DFT results

1. AgAuCu3In [P-3m1, trigonal], P-3m1 configuration, 0% heteroatomic pairs: AM05 (remark: doubtful: it includes the strain energy of another functional's geometry) formation enthalpy 0.02 eV/atom
2. metallic lead (Pb) [Im-3m, cubic]: GGA-PBEsol mean atomic volume 29.8 Å³ per atom; vs experiment: Pb (Fm-3m): volume = 30.32 Å³/atom (diffraction)
3. TiGe2 [P6222]: GGA-PBEsol computed Eg 0.00 eV; vs experiment: TiGe2 (Fddd): band gap = 0 eV (metallic, no gap)
4. In5GaAlN7 [R3m, rhombohedral], -1.5% [0001] uniaxial strain, lateral dimensions fixed: GFN1-xTB (tight binding) E_strain 1.682 meV/atom, uniaxial normal stress (compression negative) -2.775 GPa
5. BaSrAl4O8 [P-31m]: SG4 C13 54.97 GPa, C33 150.6 GPa, C44 46.20 GPa, Poisson's ratio (Voigt–Reuss–Hill average) 0.289, polycrystalline longitudinal sound velocity 6.444 km/s, polycrystalline shear wave velocity 3.509 km/s
6. Co4Pd4Ni [I4/mmm]: EAM (force field) C44 88.37 GPa, Poisson's ratio (Voigt–Reuss–Hill average) 0.357, polycrystalline longitudinal sound velocity 5.014 km/s, polycrystalline shear wave velocity 2.362 km/s, Debye temperature from elastic constants 336.9 K
7. AuZn5Ga4 [R-3m, rhombohedral]: r2SCAN+SOC density of electronic states g(E) within roughly 0.2 eV on either side of the Fermi level 0.289 states/eV per atom
8. barium difluoride (BaF2) [P4/nmm, tetragonal], -1.5% strain applied along the [110] axis: HSE06+BSE ground-state direct-exciton binding energy 1.186 eV, energy of the first bright exciton 7.288 eV, refractive index n at 589 nm with electron-hole interaction 1.660; vs experiment: unstrained BaF2 (Fm-3m): refractive index = 1.4759 (at 546 nm, 293 K)
9. Cu6Si2O7 [C2/m, monoclinic]: MACE-MPA-0 (machine-learned potential) mean atomic volume 11.8 Å³ per atom
10. C4Cl3CoO4Si [R3, rhombohedral], -1.5% strain applied along the [11-20] axis: rVV10 mean atomic volume 18.7 Å³ per atom
11. MgZnPb4Sn2Se4S4 [Pm, monoclinic]: v2-sregTM computed lowest direct band-gap energy E_dir 0.929 eV
12. Ba2Pd6GaAs [R-3m], -1% uniaxial strain along [0001]: r²SCAN a-axis length 6.690 angstrom, lattice constant c 16.91 angstrom, crystal density 8.040 g/cm³, average nearest-neighbor distance 2.619 angstrom, shortest bond length from Ga to its first coordination sphere 2.499 angstrom, longest center-to-vertex distance in the Ga coordination polyhedron 2.499 angstrom
13. RuW3Ni2Cu2Al8 [Fmmm, orthorhombic]: HSE mean atomic volume 13.7 Å³ per atom
14. PNO2F6 [C2/m], +2% biaxial strain in the (001) plane: HSE06+D3 computed Eg 5.67 eV
15. keatite (silicon dioxide) [P43212, tetragonal], -3% strain applied along the [110] axis: PET-OMat-S (machine-learned potential) mean atomic volume 14.6 Å³ per atom; vs experiment: unstrained SiO2 (P41212): volume = 13.34 Å³/atom (diffraction)
16. MnFe6Pt [Pmm2]: r²SCAN density of electronic states g(E) within roughly 0.2 eV on either side of the Fermi level 0.620 states/eV per atom, spin polarisation near the Fermi level -56.23 %, maximum spin magnetic moment on a single atom 3.495 Bohr magnetons